* Br$_{4}$Na$_{2}$Pb in C2/m, #12: GGA-PBEsol volume 31.0 Å³/atom
* AlIn$_{7}$P$_{8}$ in Amm2, #38: GGA-PBEsol volume 24.7 Å³/atom
* AuCl3 in P21/c, +0.5% biaxial strain in the (001) plane: r²SCAN+D3(BJ) volume 26.0 Å³/atom; vs observed: unstrained AuCl3 (P21/c): volume = 26.81 Å³/atom (diffraction)
* AsGa$_{6}$P$_{2}$Sb$_{3}$ in P3m1, #156, ε$_{biax}$ = +1% in the (0001) plane: r²SCAN volume 25.3 Å³/atom
* Sc4GeAsTe2 in P2/m: r²SCAN+rVV10 volume 22.9 Å³/atom
* tetragonal CaO$_{3}$Ti, -0.75% uniaxial deformation along [001]: GGA-PBEsol volume 11.1 Å³/atom; vs observed: unstrained CaO3Ti (I4/mcm): volume = 11.76 Å³/atom (298 K, diffraction)
* Cu$_{3}$HfRhTi in P4mm, #99: r²SCAN volume 14.4 Å³/atom
* SSe$_{7}$V$_{4}$ in P3m1, #156, spin polarisation off: r²SCAN+D3(BJ) volume 19.4 Å³/atom
* Hf4Fe3Ir in P4/mmm: LDA volume 15.0 Å³/atom
* Al$_{2}$FeNi$_{5}$ in I4/mmm, #139: PET-OMat-S (machine-learned potential) volume 11.4 Å³/atom
* As$_{3}$GaIn$_{2}$ in C2/m, #12, ε$_{biax}$ = -2% in the (001) plane: GGA-PBEsol volume 21.2 Å³/atom
* TaZr$_{5}$ in P$\bar{6}$2m, #189: r²SCAN volume 22.5 Å³/atom
* CrO$_{6}$Se in P4/mmm, #123: LAK volume 11.6 Å³/atom
* Ge$_{3}$Pb$_{10}$Sn in R3m, #160: GGA-PBEsol volume 36.4 Å³/atom
* Ba$_{2}$O$_{6}$SnTi in P4/mmm, #123, P4/mmm chemical order, 67% hetero-pairs: r²SCAN volume 13.5 Å³/atom
* Na3InCl6 in R3, at 1 GPa: PET-OMat-S (machine-learned potential) volume 25.1 Å³/atom
* Ce$_{2}$Fe$_{3}$Ge$_{9}$La in Fmm2, #42, ε$_{biax}$ = +1% in the (001) plane: r²SCAN volume 18.4 Å³/atom
* Ca$_{2}$O$_{4}$Sn in I4/mmm, #139, external pressure of 16 GPa: GGA-PBEsol volume 12.4 Å³/atom; vs observed: Ca2O4Sn (Pbam) at ambient pressure: volume = 13.02 Å³/atom (diffraction)
* Al$_{3}$Cu$_{2}$Ru in P$\bar{3}$m1, #164: r²SCAN volume 13.0 Å³/atom
* InAlTe2 in I-42d: r²SCAN volume 34.2 Å³/atom
* CaH$_{2}$ in P4$_{2}$/mnm, #136: r²SCAN+D3(BJ) volume 15.5 Å³/atom; vs observed: CaH2 (Pnma): volume = 12.23 Å³/atom (293 K, diffraction)
* Ti4CoNi3Si4 in Pm, -3% uniaxial strain along [010]: GGA-PBEsol volume 12.6 Å³/atom
* Ca$_{2}$Rh$_{3}$Zn in R$\bar{3}$m, #166, +2% uniaxial deformation along [0001]: PET-MAD-S 1.6 (machine-learned potential) volume 17.8 Å³/atom
* CsLaS$_{2}$ in P6$_{3}$/mmc, #194: r²SCAN volume 32.8 Å³/atom